We ran r2SCAN on Ra3ScRhO6 in C2/m and found that its density is 8.03 g/cm³ and its cohesive energy is 5.42 eV/atom. We ran r2SCAN on W2BS2 in P6_3/mmc and found that its formation energy is -0.5 eV per atom. When TaAlO4 in I4_1md is calculated with DD-r²SCANH with spin-orbit coupling, the excess of the least direct gap over the band gap by DD-r2SCANH is 0.01 eV. We ran PBE on Rh11Ce4Sr2 in P-3m1 and found that its net magnetic moment is 0.0 μB per atom. When the (010) surface of BN in Fmm2 is calculated with r²SCAN+D4, the surface energy is 0.2 J/m². When TaGaZnMg3O8 in R3m is calculated with r2SCAN, the formation energy is -2.7 eV per atom. When FeOCl in Pmmn is calculated with r²SCAN+rVV10, the formation energy is -1.5 eV per atom. When FeOCl (Pmmn) is measured, the formation enthalpy is -408.4 kJ/mol (rhombic, 298 K). We ran r²SCAN+rVV10 on high-temperature monoclinic BiPO4 and found that its density is 6.34 g/cm³, its energy above competing phases is 10 meV/atom and its cohesive energy is 5.06 eV/atom. When it is measured, the density is 6.323 g/cm³. We ran HSE06 on cubic double perovskite TaScBa2O6 and found that its theoretical least direct gap is 4.68 eV. In the lab, it shows a band gap of 4.66 eV (powder, diffuse reflectance). When the (101) surface of Ni4B3 in Pnma is calculated with RPBE, the adsorption energy of C by RPBE is 1.51 eV, the adsorption energy of O by RPBE is -0.61 eV and the adsorption energy of C less that of O by RPBE is 2.12 eV. When B1 CsH is calculated with r²SCANh, the theoretical least direct gap is 3.26 eV and the density is 3.43 g/cm³. Experiment gives CsH (Fm-3m) a band gap of 4.4 eV (at zero pressure) and a density of 3.4 g/cm³ (298 K). When NbN/AlN (14 ML)/GaN at −2.4% strain with In in channel layer 4 is calculated with our DFT code (LDA) (remark: planes in order from the GaN), the sheet density is 33.0 10¹²/cm², the mean barrier height is 1.88 eV, the least buckling of a nitride plane is 0.58 Å, the depth of the electron gas is 7.67 Å and the subband splitting is 1.15 eV. We ran r²SCAN+rVV10 on Be3K2Te4 in C222 and found that its formation energy is -0.7 eV per atom. We ran vdW-DF-cx on the (110) surface of Ruddlesden–Popper Cs2SnI2Cl2 in I4/mmm and found that its surface energy is 0.2 J/m². We ran r2SCAN on Sn2Zr2C in P6_3/mmc and found that its formation energy is -0.7 eV per atom. We ran r²SCAN+rVV10 on Bi2La in I4/mmm and found that its volume is 37 Å³ per atom. We ran r²SCAN+rVV10 on the (001) surface of matlockite-type BiOBr and found that its semilocal ionisation energy is 7.20 eV and its semilocal electron affinity is 4.71 eV. In experiments on BiOBr (P4/nmm), the ionisation energy is 5.94 eV (as-prepared powder, UPS). We ran HSE06 on Mo2LaRbO8 in I-4 and found that its theoretical band gap is 4.9 eV. We ran VASP (PBEsol with hybrid band edges) on ZnTe grown in a hydrogen ambient (10^−1 bar, 800 °C, anion share 1) with Li at a doping level of 10^17 cm⁻³ and given a post-growth anneal at 500 °C and found that its log10 of the holes per cm³ is 17.35, its log10 of the solubility per cm³ is 20.68 and its supersaturation is -0.814 eV. When B2 PdBe in Pm-3m is calculated with PBE, the density is 8.47 g/cm³, the energy above competing phases is -139 meV/atom, the cohesive energy is 4.30 eV/atom and the states at Fermi level is 0.49 per eV per atom. When PdBe (Pm-3m) is measured, the density is 8.54 g/cm³ (X-ray density). When Cu2SrSi in P6_3/mmc is calculated with r²SCAN+rVV10, the density is 5.23 g/cm³, the cohesive energy is 4.07 eV/atom and the states at Fermi level is 0.34 per eV per atom. When Pd4P in Cmmm is calculated with r2SCAN, the density is 10.09 g/cm³, the energy above competing phases is -1 meV/atom, the cohesive energy is 4.38 eV/atom and the states at Fermi level is 0.39 per eV per atom. In experiments on Pd4P (amorphous), the density is 10.22 g/cm³. We ran our DFT code (PBEsol) on InP: InP with 1 P, 1 Si, 1 Zn and 1 H added, and 2 In removed, structure 268352 and found that its energy from the start is -0.41 eV. When Be4Hf3H in Imm2 is calculated with r2SCAN, the density is 9.29 g/cm³, the energy above competing phases is 20 meV/atom, the cohesive energy is 4.82 eV/atom and the states at Fermi level is 0.52 per eV per atom.